crystal & symmetry & system & method & remark & result & measured \\
\hline
Sc$_{3}$SiSe$_{2}$ & Immm & - & r2SCAN meta-GGA & - & bulk modulus 84 GPa & - \\
SmNb$_{2}$N$_{4}$ & Cmcm & - & r2SCAN meta-GGA & 4f moments left out & magnetic moment 0.00 μB per atom & - \\
HfTi & Cmcm & - & r2SCAN meta-GGA & - & volume 19.9 Å³ per atom & - \\
Nb$_{4}$VS$_{8}$ & P6$_{3}$/mmc & - & r2SCAN meta-GGA & the magnetic order is undecided & largest atomic moment 1.77 μB; magnetisation 0.09 T; size of the spin polarisation at Fermi level 11 %; lead of parallel spins over the best other order 0.0 meV per magnetic atom & - \\
TiS & P63/mmc & interstitial N & r2SCAN meta-GGA & - & binding energy of one added N atom -1.08 eV; volume that one added N atom takes up 12.2 Å³; change of the cell's net moment with one N atom added 2.51 μB & - \\
Pd$_{4}$Au$_{5}$ & I4/mmm & - & r2SCAN meta-GGA & - & formation energy -0.10 eV per atom & - \\
tetragonal zinc phosphide & - & - & r2SCAN+rVV10 & - & density 4.75 g/cm³; energy above competing phases -57 meV/atom; cohesive energy 2.68 eV/atom & density = 4.54 g/cm³ (tetragonal, calculated from unit cell) \\
CuBe2GaTe4 & I-42m & (102) surface & the study of adsorption in HSE06+D4 (starting from r2SCAN's structures) & at this coverage & adsorption energy of H by HSE06+D4 0.46 eV & - \\
ZnTe & P6422 & - & DD-r2SCANH with spin-orbit coupling & - & calculated band gap 1.39 eV & ZnTe (F-43m): band gap = 2.28 eV (298 K) \\
quartz-type boron phosphate & P3$_{1}$21 & - & HSE06 hybrid DFT & - & calculated band gap 9.45 eV & - \\
NaTlTe & P4/nmm & - & r2SCAN+rVV10 & - & volume 31.7 Å³ per atom & - \\
GaB$_{15}$As$_{8}$P$_{8}$(011) slab & C2 & - & r2SCAN meta-GGA & - & surface energy 1.59 J/m² & - \\
MgZn$_{2}$Te$_{3}$ & Cc & P in an interstitial position & r2SCAN+rVV10 & - & binding energy of one added P atom -2.47 eV; volume that one added P atom takes up 26.8 Å³; change of the cell's net moment with one P atom added 1 μB & - \\
Nd$_{2}$Ga$_{2}$Te & R$\bar{3}$m & - & HSE06 hybrid DFT & 4f levels left out & calculated band gap 0.00 eV & - \\
V$_{2}$Cr$_{3}$Si$_{3}$(411) slab & Ibam & - & r2SCAN meta-GGA & - & surface energy 2.15 J/m² & - \\
ZnBe2S3 & Cc & - & HSE06 hybrid DFT & - & calculated least direct gap 4.34 eV & - \\
Y$_{3}$AlN & Pm$\bar{3}$m & - & DFT (PBEsol) & - & density 4.84 g/cm³; energy above competing phases -82 meV/atom; states at Fermi level 0.38 per eV per atom & - \\
CsTl$_{3}$Se$_{2}$(001) slab & C2/m & - & r2SCAN meta-GGA & - & surface energy 0.17 J/m² & - \\
Al$_{2}$WO$_{6}$ & P4$_{2}$/mnm & - & HSE06 hybrid DFT & - & calculated least direct gap 3.05 eV; calculated band gap with spin-orbit coupling 3.04 eV & - \\
Ba$_{2}$Sn$_{3}$O$_{8}$ & C2/m & - & r2SCAN meta-GGA & - & electronic permittivity by r2SCAN 3.53 & - \\
InSe (indium monoselenide) & Pnnm & - & r2SCAN+rVV10 & - & bulk modulus 32 GPa & InSe (3-layer polytype, R3m): bulk modulus = 35 GPa (ultrasonic measurement) \\
LaBiOSe$_{2}$ & P4/nmm & - & rev-vdW-DF2 & - & density 6.90 g/cm³; energy above competing phases 8 meV/atom & - \\
Nb$_{6}$GaSn(221) slab & Pm$\bar{3}$ & - & r2SCAN meta-GGA & - & surface energy 1.99 J/m² & - \\
Nd$_{4}$ZnTe$_{3}$ & Cmmm & - & r2SCAN+rVV10, for its lowest face & - & surface energy 0.68 J/m²; work function 3.20 eV & - \\
zircon thorium germanate & - & - & r2SCAN meta-GGA & - & depth of the self-trapped hole's level 1.66 eV; hole self-trapping energy 0.425 eV & - \\
YAg$_{3}$P$_{2}$S$_{8}$ & C2/c & - & r2SCAN+rVV10 & - & bulk modulus 44 GPa & - \\
SnHPO3 & Cc & - & r2SCAN meta-GGA & - & density 3.66 g/cm³; energy above competing phases 1 meV/atom; cohesive energy 4.53 eV/atom & - \\
BaCdO$_{2}$ & Pnma & - & HSE06 hybrid DFT & - & calculated least direct gap 2.37 eV; calculated band gap with spin-orbit coupling 2.26 eV & - \\
U$_{2}$Al & C2/m & - & r2SCAN meta-GGA & - & shear modulus 61 GPa; Young's modulus 148 GPa & - \\
CaCo$_{2}$O$_{4}$ & I4$_{1}$/a & - & r2SCAN+U & - & energy of a vacancy of O in a face 0.67 eV & - \\
TeO$_{3}$ (tellurium trioxide) & R$\bar{3}$c & - & r2SCAN meta-GGA & - & formation energy -0.93 eV per atom & formation enthalpy = -348 kJ/mol (298 K) \\
Rb$_{2}$NaMoCl$_{6}$ & Fm$\bar{3}$m & - & r2SCAN+U+rVV10 & - & formation energy -1.90 eV per atom & - \\